{"compound": "chalcopyrite MgN2Si", "space_group": "I-42d", "system": "+3% uniaxial strain parallel to [110]", "experiment": "unstrained MgN2Si (wurtzite-type superstructure, orthorhombic, Pna21): band gap = 5.6 eV (powder, X-ray absorption and emission spectroscopy)", "method": "HSE06@PBE", "calculated band gap [eV]": 4.9}
{"compound": "strontium tin titanium oxide (Sr2SnTiO6)", "space_group": "Pmm2", "method": "PBEsol", "calculated band gap [eV]": 2.3}
{"compound": "lead titanium hafnium oxide (Pb2TiHfO6)", "space_group": "Pmm2", "system": "-3% biaxial strain in (001), no Poisson relaxation", "method": "GLLB-SC", "calculated band gap [eV]": 3.8}
{"compound": "AsIrPPb", "space_group": "P3m1", "system": "under biaxial strain of -1% in the (0001) plane", "method": "LDA", "calculated band gap [eV]": 0.0}
{"compound": "schiavinatoite (BNbO4)", "system": "strained +3% in shear between [110] and [001]", "method": "PBEsol", "calculated band gap [eV]": 2.5}
{"compound": "indium fluoride (InF3)", "space_group": "Pm-3m", "experiment": "InF3 (R-3c): band gap = 8.2 eV", "method": "GW (G0W0@PBE)", "calculated band gap [eV]": 7.1}
{"compound": "strontium lead titanium oxide (SrPbTi2O6)", "space_group": "I4mm", "experiment": "Pb0.5Sr0.5TiO3 (alloy): optical gap = 3.55 eV (film)", "method": "PBE0", "calculated band gap [eV]": 4.0}
{"compound": "GeO4Zr", "space_group": "I41/a", "system": "+2.25% uniaxial strain parallel to [001]", "method": "PBEsol", "calculated band gap [eV]": 3.9}
{"compound": "gallium selenide (GaSe)", "space_group": "P-6m2", "experiment": "band gap = 1.99 eV (band-edge photoluminescence peak)", "method": "GW (G0W0@PBE)", "calculated band gap [eV]": 1.6}
{"compound": "AlAs4Ga3N8", "space_group": "P-4", "method": "PBE", "calculated band gap [eV]": 0.0}
{"compound": "Co-Ni-Al compound Co4NiAl5", "space_group": "P4/m", "system": "under biaxial strain of -1.2% in the (001) plane", "method": "TPSS", "calculated band gap [eV]": 0.0}
{"compound": "Ta-Nb-Ir compound Ta3NbIr8", "space_group": "P3m1", "system": "in the unit cell of Ta3NbCo8", "method": "LAK", "calculated band gap [eV]": 0.0}
{"compound": "copper silver bromide (CuAgBr2)", "space_group": "R3m", "system": "-3% uniaxial strain parallel to [0001]", "method": "PBE", "calculated band gap [eV]": 0.5}
{"compound": "monoclinic AlGaO3", "system": "under biaxial strain of +1.5% in the (001) plane", "experiment": "AlGaO3 (alloy, R-3c): band gap = 6.45 eV (film, XPS energy-loss onset)", "method": "PBE0@PBE", "calculated band gap [eV]": 5.7}
{"compound": "chromium tungsten molybdenum nitride (Cr2WMoN4)", "space_group": "Pmm2", "system": "under biaxial strain of +1.5% in the (001) plane", "method": "PBEsol", "calculated band gap [eV]": 0.0}
{"compound": "scandium gallium aluminum nitride (ScGaAl2N4)", "space_group": "Cm", "system": "+2.4% biaxial strain in (010), no Poisson relaxation", "method": "PW91", "calculated band gap [eV]": 2.6}